Simulation summary

Calculations on alpha-quartz SiO₂ (space group P3₂21, no. 154) with PET-OMAD-S (machine-learned potential) yield a Hill shear modulus of 40.87 GPa, a Young's modulus (Voigt–Reuss–Hill average) of 87.55 GPa, an energy relative to the P41212 phase of -0.20 meV atom⁻¹, a polycrystalline Poisson's ratio ν (Hill average) of 0.071, a vL (polycrystal) of 5.857 km s⁻¹ and a transverse wave speed cT in a polycrystalline solid of 3.980 km s⁻¹. In the lab, it shows a shear modulus of 44.3 GPa (295 K, Voigt-Reuss-Hill average of measured elastic constants), a Young's modulus of 76 GPa (quartz, single crystal, whisker, tensile along whisker axis), a Poisson's ratio of 0.082 (trigonal, 293 K, polycrystal average from single-crystal data), a longitudinal speed of sound of 5900 m/s (quartz) and a transverse speed of sound of 4.09 km/s (295 K, Voigt-Reuss-Hill average of measured elastic constants). Calculations on monoclinic CaMnS₂O₈ (space group C2/m, no. 12) with GGA-PBEsol yield a Hill shear modulus of 30.81 GPa, a Young's modulus (Voigt–Reuss–Hill average) of 78.19 GPa, a highest spin moment of any atom of 4.272 μB, a polycrystalline Poisson's ratio ν (Hill average) of 0.269, a vL (polycrystal) of 5.618 km s⁻¹ and a transverse wave speed cT in a polycrystalline solid of 3.158 km s⁻¹. With PET-OMAD-S (machine-learned potential), we obtain for tetragonal Cs₂Sr₂SbAs (space group P4mm, no. 99) a Hill shear modulus of 6.65 GPa, a Young's modulus (Voigt–Reuss–Hill average) of 17.62 GPa, a single-crystal elastic constant C11 of 31.93 GPa, a single-crystal elastic constant C12 of 4.67 GPa, a single-crystal elastic constant C13 of 12.36 GPa and a single-crystal elastic constant C33 of 28.23 GPa. Calculations on Pd4Au4Ge (space group I4/mmm) with PET-OMat-S (machine-learned potential) yield a Hill shear modulus of 28.51 GPa, a Young's modulus (Voigt–Reuss–Hill average) of 79.90 GPa, a single-crystal elastic constant C11 of 216.4 GPa, a single-crystal elastic constant C12 of 95.10 GPa, a single-crystal elastic constant C13 of 111.4 GPa and a single-crystal elastic constant C33 of 157.5 GPa. With PET-OMat-S (machine-learned potential), we obtain for orthorhombic NbRu₃Al₂ (space group Cmmm, no. 65) a Hill shear modulus of 104.1 GPa, a Young's modulus (Voigt–Reuss–Hill average) of 268.4 GPa, a polycrystalline Poisson's ratio ν (Hill average) of 0.289, a vL (polycrystal) of 6.385 km s⁻¹, a transverse wave speed cT in a polycrystalline solid of 3.475 km s⁻¹ and a Debye temperature from elastic constants of 473.8 K. With SevenNet-0 (machine-learned potential), we obtain for trigonal Sc₂O₂S (space group P3̄m1, no. 164) a Hill shear modulus of 59.93 GPa, a Young's modulus (Voigt–Reuss–Hill average) of 156.9 GPa, a single-crystal elastic constant C11 of 214.7 GPa, a single-crystal elastic constant C12 of 103.7 GPa, a single-crystal elastic constant C13 of 90.89 GPa and a single-crystal elastic constant C33 of 233.1 GPa. With PET-MAD-S 1.6 (machine-learned potential), we obtain for MgIn2Se2S2 (space group P1) a Hill shear modulus of 16.42 GPa, a Young's modulus (Voigt–Reuss–Hill average) of 42.01 GPa, a highest zone-center phonon frequency of the computed cell of 338.9 cm^-1, an enthalpy of mixing ΔH_mix from the I4̄ end members MgIn₂Se₄ and MgIn₂S₄ of 2.038 meV atom⁻¹, a polycrystalline Poisson's ratio ν (Hill average) of 0.279 and a vL (polycrystal) of 3.590 km s⁻¹. Calculations on tetragonal TiTa₂NbC₄ (space group P4/mmm, no. 123) with GGA-PBEsol yield a Hill shear modulus of 223.2 GPa, a Young's modulus (Voigt–Reuss–Hill average) of 543.6 GPa, a single-crystal elastic constant C11 of 602.7 GPa, a single-crystal elastic constant C12 of 225.0 GPa, a single-crystal elastic constant C13 of 129.9 GPa and a single-crystal elastic constant C33 of 711.5 GPa. Calculations on orthorhombic InAlB₂P₄ (space group Pmm2, no. 25) with PET-OMat-S (machine-learned potential) yield a Hill shear modulus of 57.99 GPa, a Young's modulus (Voigt–Reuss–Hill average) of 145.7 GPa, a polycrystalline Poisson's ratio ν (Hill average) of 0.256, an empirical Vickers hardness estimate of 8.756 GPa, a vL (polycrystal) of 7.098 km s⁻¹ and a transverse wave speed cT in a polycrystalline solid of 4.064 km s⁻¹. With GFN1-xTB (tight binding), we obtain for In3Al2P5 (space group Imm2) a Hill shear modulus of 29.55 GPa, a Young's modulus (Voigt–Reuss–Hill average) of 77.62 GPa, a polycrystalline Poisson's ratio ν (Hill average) of 0.314, an empirical Vickers hardness estimate of 4.461 GPa, a vL (polycrystal) of 5.358 km s⁻¹ and a transverse wave speed cT in a polycrystalline solid of 2.792 km s⁻¹. Calculations on tetragonal MgScHf (space group I4mm, no. 107) with PET-MAD-S 1.6 (machine-learned potential) yield a Hill shear modulus of 26.88 GPa, a Young's modulus (Voigt–Reuss–Hill average) of 69.34 GPa, a single-crystal elastic constant C11 of 107.1 GPa, a single-crystal elastic constant C12 of 7.79 GPa, a single-crystal elastic constant C13 of 48.43 GPa and a single-crystal elastic constant C33 of 72.86 GPa. Calculations on trigonal TaNbCN (space group P3̄m1, no. 164) with PET-MAD-S 1.6 (machine-learned potential) yield a Hill shear modulus of 151.2 GPa, a Young's modulus (Voigt–Reuss–Hill average) of 375.6 GPa, a single-crystal elastic constant C11 of 385.7 GPa, a single-crystal elastic constant C12 of 88.29 GPa, a single-crystal elastic constant C13 of 207.3 GPa and a single-crystal elastic constant C33 of 479.3 GPa. Calculations on orthorhombic Cd₂ZrO₄ (space group Pbam, no. 55) with SevenNet-l3i5 (machine-learned potential) yield a Hill shear modulus of 40.44 GPa, a Young's modulus (Voigt–Reuss–Hill average) of 106.9 GPa, a polycrystalline Poisson's ratio ν (Hill average) of 0.322, a vL (polycrystal) of 4.821 km s⁻¹, a transverse wave speed cT in a polycrystalline solid of 2.472 km s⁻¹ and a Debye temperature from elastic constants of 345.1 K. Calculations on monoclinic Y₂C₃N₆ (space group C2/m, no. 12) with GGA-PBEsol yield a Hill shear modulus of 45.72 GPa, a Young's modulus (Voigt–Reuss–Hill average) of 120.3 GPa, a polycrystalline Poisson's ratio ν (Hill average) of 0.316, a vL (polycrystal) of 6.865 km s⁻¹ and a transverse wave speed cT in a polycrystalline solid of 3.560 km s⁻¹. Calculations on monoclinic LuSbO₄ (space group C2/c, no. 15) with SevenNet-l3i5 (machine-learned potential) yield a Hill shear modulus of 76.10 GPa, a Young's modulus (Voigt–Reuss–Hill average) of 194.5 GPa, a highest zone-center phonon frequency of the computed cell of 721.4 cm^-1, a polycrystalline Poisson's ratio ν (Hill average) of 0.278, a vL (polycrystal) of 5.487 km s⁻¹ and a transverse wave speed cT in a polycrystalline solid of 3.044 km s⁻¹. Calculations on cubic ordered Cs₀.₇₅Na₀.₂₅Au (space group Pm3̄m, no. 221) with PET-MAD-S 1.6 (machine-learned potential) yield a Hill shear modulus of 6.33 GPa, a Young's modulus (Voigt–Reuss–Hill average) of 16.30 GPa, a single-crystal elastic constant C11 of 32.79 GPa, a single-crystal elastic constant C12 of 2.72 GPa, a single-crystal elastic constant C44 of 3.23 GPa and a polycrystalline Poisson's ratio ν (Hill average) of 0.287. Calculations on Mg2CdSnTe4 (space group P2/m) with BEEF-vdW yield a Hill shear modulus of 22.81 GPa, a Young's modulus (Voigt–Reuss–Hill average) of 57.72 GPa, a highest zone-center phonon frequency of the computed cell of 192.2 cm^-1, a polycrystalline Poisson's ratio ν (Hill average) of 0.265, a vL (polycrystal) of 3.586 km s⁻¹ and a transverse wave speed cT in a polycrystalline solid of 2.028 km s⁻¹. Calculations on rhombohedral ordered Hf₀.₅Ti₀.₅Ge (space group R3̄m, no. 166) with PET-MAD-S 1.6 (machine-learned potential) yield a Hill shear modulus of 58.81 GPa, a Young's modulus (Voigt–Reuss–Hill average) of 151.0 GPa, a single-crystal elastic constant C11 of 194.4 GPa, a single-crystal elastic constant C12 of 57.00 GPa, a single-crystal elastic constant C13 of 97.79 GPa and a single-crystal elastic constant C33 of 153.2 GPa. With MACE-MPA-0 (machine-learned potential), we obtain for monoclinic Nb₈AgPd₃ (space group C2/m, no. 12) a Hill shear modulus of 56.83 GPa, a Young's modulus (Voigt–Reuss–Hill average) of 152.9 GPa, a highest zone-center phonon frequency of the computed cell of 193.7 cm^-1, an enthalpy of mixing ΔH_mix from the Fmmm end members Nb₂Pd and Nb₂Ag of 9.581 meV atom⁻¹, a polycrystalline Poisson's ratio ν (Hill average) of 0.345 and a vL (polycrystal) of 5.047 km s⁻¹. With PET-OMat-S (machine-learned potential), we obtain for orthorhombic ZrVB₄ (space group Immm, no. 71) a Hill shear modulus of 212.4 GPa, a Young's modulus (Voigt–Reuss–Hill average) of 494.0 GPa, a polycrystalline Poisson's ratio ν (Hill average) of 0.163, a vL (polycrystal) of 9.709 km s⁻¹, a transverse wave speed cT in a polycrystalline solid of 6.161 km s⁻¹ and a Debye temperature from elastic constants of 963.7 K. With PET-OMAD-S (machine-learned potential), we obtain for monoclinic CsGaTe₂ (space group C2, no. 5) a Hill shear modulus of 3.17 GPa, a Young's modulus (Voigt–Reuss–Hill average) of 8.37 GPa, a polycrystalline Poisson's ratio ν (Hill average) of 0.320, a vL (polycrystal) of 1.680 km s⁻¹, a transverse wave speed cT in a polycrystalline solid of 0.865 km s⁻¹ and a Debye temperature from elastic constants of 81.20 K. Calculations on orthorhombic KVTe₃ (space group C222₁, no. 20) with GGA-PBEsol yield a Hill shear modulus of 10.16 GPa, a Young's modulus (Voigt–Reuss–Hill average) of 26.71 GPa, a polycrystalline Poisson's ratio ν (Hill average) of 0.314, a vL (polycrystal) of 2.651 km s⁻¹, a transverse wave speed cT in a polycrystalline solid of 1.380 km s⁻¹ and a Debye temperature from elastic constants of 148.9 K. With HSE06, we obtain for cubic Sr₄Ag (space group Pm3̄m, no. 221) a Hill shear modulus of 8.77 GPa, a Young's modulus (Voigt–Reuss–Hill average) of 22.09 GPa, a single-crystal elastic constant C11 of 33.09 GPa, a single-crystal elastic constant C12 of 6.40 GPa, a single-crystal elastic constant C44 of 6.58 GPa and a polycrystalline Poisson's ratio ν (Hill average) of 0.259. With PET-OMAD-S (machine-learned potential), we obtain for trigonal SrPbTeO₆ (space group P312, no. 149) a Hill shear modulus of 37.39 GPa, a Young's modulus (Voigt–Reuss–Hill average) of 97.28 GPa, a single-crystal elastic constant C11 of 176.8 GPa, a single-crystal elastic constant C12 of 91.76 GPa, a single-crystal elastic constant C13 of 46.25 GPa and a single-crystal elastic constant C33 of 84.94 GPa. Calculations on tetragonal Ti₃FeRh₂ (space group P4/mmm, no. 123) with r²SCAN yield a Hill shear modulus of 69.12 GPa, a Young's modulus (Voigt–Reuss–Hill average) of 186.3 GPa, a polycrystalline Poisson's ratio ν (Hill average) of 0.348, a vL (polycrystal) of 6.096 km s⁻¹, a transverse wave speed cT in a polycrystalline solid of 2.946 km s⁻¹ and a Debye temperature from elastic constants of 408.2 K. With GGA-PBEsol, we obtain for tetragonal LiBSnO₄ (space group I4̄, no. 82) a Hill shear modulus of 40.84 GPa, a Young's modulus (Voigt–Reuss–Hill average) of 104.9 GPa, a single-crystal elastic constant C11 of 146.9 GPa, a single-crystal elastic constant C12 of 46.92 GPa and a single-crystal elastic constant C13 of 61.41 GPa. Calculations on rhombohedral HfNb₃Se₆ (space group R3̄, no. 148) with MACE-MPA-0 (machine-learned potential) yield a Hill shear modulus of 26.13 GPa, a Young's modulus (Voigt–Reuss–Hill average) of 65.77 GPa, a single-crystal elastic constant C11 of 70.83 GPa, a single-crystal elastic constant C12 of 23.59 GPa, a single-crystal elastic constant C13 of 33.96 GPa and a single-crystal elastic constant C33 of 90.08 GPa. Calculations on tetragonal Sc₃GaAlN₅ (space group I4mm, no. 107) with PET-MAD-S 1.6 (machine-learned potential) yield a Hill shear modulus of 161.1 GPa, a Young's modulus (Voigt–Reuss–Hill average) of 382.8 GPa, a single-crystal elastic constant C11 of 444.7 GPa, a single-crystal elastic constant C12 of 47.45 GPa, a single-crystal elastic constant C13 of 123.2 GPa and a single-crystal elastic constant C33 of 362.3 GPa. Calculations on hexagonal Ti₃Fe₂Ga₃ (space group P6̄2m, no. 189) with MACE-MPA-0 (machine-learned potential) yield a Hill shear modulus of 62.55 GPa, a Young's modulus (Voigt–Reuss–Hill average) of 158.8 GPa, a single-crystal elastic constant C11 of 203.9 GPa, a single-crystal elastic constant C12 of 94.65 GPa, a single-crystal elastic constant C13 of 68.13 GPa and a single-crystal elastic constant C33 of 173.8 GPa. Calculations on tetragonal Sr₂CaZn (space group P4mm, no. 99) with SevenNet-0 (machine-learned potential) yield a Hill shear modulus of 8.75 GPa, a Young's modulus (Voigt–Reuss–Hill average) of 22.56 GPa, a single-crystal elastic constant C11 of 32.20 GPa, a single-crystal elastic constant C12 of 8.06 GPa, a single-crystal elastic constant C13 of 12.51 GPa and a single-crystal elastic constant C33 of 30.49 GPa. Calculations on monoclinic ScYO₄ (space group Cm, no. 8) with PET-OMat-S+D3(BJ) (machine-learned potential) yield a Hill shear modulus of 72.67 GPa, a Young's modulus (Voigt–Reuss–Hill average) of 189.8 GPa, a polycrystalline Poisson's ratio ν (Hill average) of 0.306, a vL (polycrystal) of 7.463 km s⁻¹, a transverse wave speed cT in a polycrystalline solid of 3.947 km s⁻¹ and a Debye temperature from elastic constants of 578.0 K. Calculations on rhombohedral CdLu₂SiO₆ (space group R3̄, no. 148) with GGA-PBEsol yield a Hill shear modulus of 55.41 GPa, a Young's modulus (Voigt–Reuss–Hill average) of 147.3 GPa, a single-crystal elastic constant C11 of 293.1 GPa, a single-crystal elastic constant C12 of 151.1 GPa and a single-crystal elastic constant C13 of 64.33 GPa.